When LiAc4HgGe2 [R-3m] is calculated with DFT (r2SCAN), the a is 5.589 Å and the c-axis length is 27.53 Å. We ran DFT-PBE on a sheet of YBi3O4Cl4 (remark: doubtful: it includes the strain energy of another functional's geometry) and found that its E_mix (reference: BiOCl and YOCl sheets of the same type) is 9.856 meV/atom. We ran DFT (LDA) on a sheet of SnO [Pmn21] (2 layers) and found that its cleavage energy is 0.30 J/m². When a neutral boron vacancy (site 2 of 2) in ScVB4 [Pmmm] (24-atom cell, from the pure elements) is calculated with PET-MAD-S 1.6 (machine-learned potential), the energy of formation is 2.35 eV. We ran DFT (r2SCAN) on an antimony-on-selenium substitution (site 3 of 3) in Cd2SeTe [P3m1] (1 in 9) and found that its a is 4.506 Å, its c-axis length is 22.02 Å, its doped-site bond distance d_avg, averaged over the 4 nearest neighbours is 2.767 Å and its change in average atomic volume is 0.883 %. We ran r²SCAN+D4 on a silicon-on-phosphorus substitution in Al4PAs2Sb [P-42m] (1 in 8) and found that its calculated largest spacing between adjacent energy levels near the Fermi level is 0.902 eV and its calculated occupied-unoccupied gap is 0.000 eV. When TeSe2 [P1] is calculated with DFT (r2SCAN) (remark: doubtful: it includes the strain energy of another functional's geometry), the mixing enthalpy (reference states: Te and Se, both in space group P3121) is -8.972 meV/atom. When In2AlGa2As5 [P1] is calculated with DFT (LDA), the direction-averaged hole mass mh (harmonic mean) is 0.072 m₀ and the excess enthalpy over a mechanical mixture of C2 In2Ga3As5 and C2 In2Al3As5 is 1.215 meV/atom. When the (010) W3MoSi8 surface [Cmmm] (11.8 Å film) is calculated with DFT-PBE, the work function is 4.47 eV. We ran DFT-PBEsol on In4GaP3Sb2 [R3m] and found that its formation enthalpy is -0.08 eV/atom. We ran PET-OMat-S (machine-learned potential) on GeSi3C3Sn [P3m1] (remark: without LO-TO splitting) and found that its highest Γ-point phonon frequency is 794 1/cm. When the (100) surface of Ga4AlSb5 [Imm2] (8.8 Å film) is calculated with DFT (r2SCAN), the EA is 3.93 eV. When Li3Sb (hexagonal, P63/mmc) is measured, the electron affinity is 2.9 eV (n-type). When the (0001) α-lithium antimonide surface (4.2 Å film) is calculated with RPBE+D3, the EA is 1.73 eV. We ran DFT (LDA) on a molybdenum-on-chromium substitution (6-fold site) in chromium(II,III) fluoride [C2/c] (1 in 8) and found that its total magnetization of the cell is 28 Bohr magnetons and its maximum local spin moment is 2.874 Bohr magnetons. When the (010) GeSi3 surface [Pmn2_1] (7.8 Å film, hydrogen-capped) is calculated with DFT (r2SCAN), the ionization potential is 4.90 eV. When neutral tantalum on the silver site (next to 4 Ag, 6 Al, 2 Ta and 2 Ti) in TiTaAg3Al3 [Pmm2] (32-atom cell, from the pure elements) is calculated with DFT (r2SCAN) (remark: doubtful: it includes the strain energy of another functional's geometry), the energy of formation is -0.54 eV. We ran PBE+D3(BJ) on a neutral Se-on-S antisite in Al4Se3S [P3m1] (32-atom cell, from the pure elements) and found that its energy of formation is 0.47 eV. When neutral aluminum on the indium site in In2GaAlO6 [P-6m2] (30-atom cell) is calculated with WC, the calculated largest spacing between adjacent energy levels near the Fermi level is 1.433 eV and the calculated occupied-unoccupied gap is 1.433 eV. We ran DFT-PBEsol on TaWAs2 [Pmm2] and found that its N(E) within ~0.4 eV of EF is 0.395 states/eV per atom. Measurements on ZrTiO4 (alloy, Pbcn) find a formation enthalpy of -2024 kJ/mol (298 K, oxide-melt solution calorimetry). When zirconium titanate [P2_1] is calculated with SevenNet-0 (machine-learned potential), the formation enthalpy is -3.17 eV/atom. When the (110) surface of RuCo3Ni2 [Pmmm] (8.1 Å film) is calculated with DFT-PBEsol, the calculated energy band gap is 0.00 eV. When Janus PtSSe [P3m1] is calculated with rev-vdW-DF2, the volume per atom is 19.6 Å³/atom. We ran DFT-PBEsol on a slab cut parallel to the (010) plane of BaSnS2 (about 12 Å thick, with Pb for the outermost Ba) and found that its calculated lowest direct bandgap is 1.738 eV. We ran revTPSS on a neutral Nb vacancy in NbSe2 [P63/mmc] (24-atom cell, Nb-rich) (remark: doubtful: it includes the strain energy of another functional's geometry) and found that its energy of formation is 4.37 eV. Experimentally, TiO2 (P42/mnm) has an ionisation energy of 8 eV ((110) face). When the (100) surface of rutile TiO2 [P42/mnm] (9.2 Å film) is calculated with RPBE, the ionization potential is 7.54 eV. When a 2D form of Sc3BiS2Se2Te2 is calculated with DFT-PBEsol (remark: doubtful), the ionization potential is 5.72 eV. We ran DFT-PBE on a neutral hafnium vacancy (site 3 of 4) in a sheet of Hf6Ta2TeSSe14 (24-atom cell) and found that its work function is 5.72 eV. When Sb4AsPS4 [Cm] is calculated with PET-MAD-S 1.6 (machine-learned potential), the volume per atom is 24.9 Å³/atom. We ran DFT-PBE on Zr4PtPd3SiGe3 [Pm] and found that its volume per atom is 17.2 Å³/atom. When neutral interstitial hydrogen in stishovite (silica) (24-atom cell) is calculated with DFT-PBEsol, the maximum host-atom displacement is 0.205 Å. When PtPdZn2 [Cmcm] is calculated with DFT-PBEsol, the N(E) within ~0.2 eV of EF is 0.191 states/eV per atom. We ran PET-OMat-S (machine-learned potential) on a phosphorus-on-selenium substitution (next to 3 Cd and 1 Mn) in CdMnSe2 [Cm] (1 in 16) and found that its substitutional energy is 1.36 eV.